DFT results

crystal; space group; theory; volume per atom [Å3/atom]; lab value
β-Sn; I41/amd; DFT-PBEsol; 26.7; volume = 27.06 Å³/atom (298 K, diffraction)
CaO6ZnZr2; P4/mmm; DFT-PBEsol; 13.6; -